Calculated properties

r²SCAN+rVV10 predicts that monoclinic VS3 in P2_1/m has a free path beyond which half of the heat is carried at 300 K by the Boltzmann equation in r2SCAN of 27.9 nm, a share of the heat-carrying phonons' scattering that is by four-phonon collisions at 300 K by the Boltzmann equation in r2SCAN of 14.9 % and a rise in the lattice thermal conductivity in r2SCAN with dispersion forces at 300 K with one isotope of each element of 0.5 %. r²SCANh gives Nb2O3 in C2/c a magnetic moment of 0.0 μB/atom. r²SCAN with independent particles and HSE06's gap, at long wavelengths predicts that beta-TeO3 has a long-wave birefringence by independent particles of 0.032 and a long-wave refractive index by independent particles of 2.16. r2SCAN gives CaGdAlO4 in Aem2 a volume of 11 Å³/atom. Experimentally, V2O5 (Pmmn) has a smallest direct gap of 2.3 eV (powder, diffuse reflectance). HSE06 gives V2O5 in Pnma a theoretical least direct gap of 3.72 eV. r2SCAN predicts that the tetragonal ZnPt8 (211) surface in I4/mmm has a work function of 5.2 eV. Boltzmann equation in r²SCAN, with W's mass set to 65.4 gives wolframite-type WZnO4 (temperature: 300, mass of: W, mass: 65.4) a share of the lattice thermal conductivity that is tunnelling between modes at 300 K by the Boltzmann equation in r2SCAN, with one element's mass changed of 9.45 %, a share of the heat-carrying phonons' scattering that is by four-phonon collisions at 300 K by the Boltzmann equation in r2SCAN, with one element's mass changed of 9.7 %, a free path beyond which half of the heat is carried at 300 K by the Boltzmann equation in r2SCAN, with one element's mass changed of 10.6 nm, a lattice thermal conductivity along a at 300 K by the Boltzmann equation in r2SCAN, with one element's mass changed of 4.38 W/(m K), a lattice thermal conductivity along b at 300 K by the Boltzmann equation in r2SCAN, with one element's mass changed of 2.84 W/(m K) and a lattice thermal conductivity along c at 300 K by the Boltzmann equation in r2SCAN, with one element's mass changed of 6.75 W/(m K). r2SCAN predicts that the (011) surface of BaRh2Si2 in P21/c has a surface energy of 1.1 J/m2.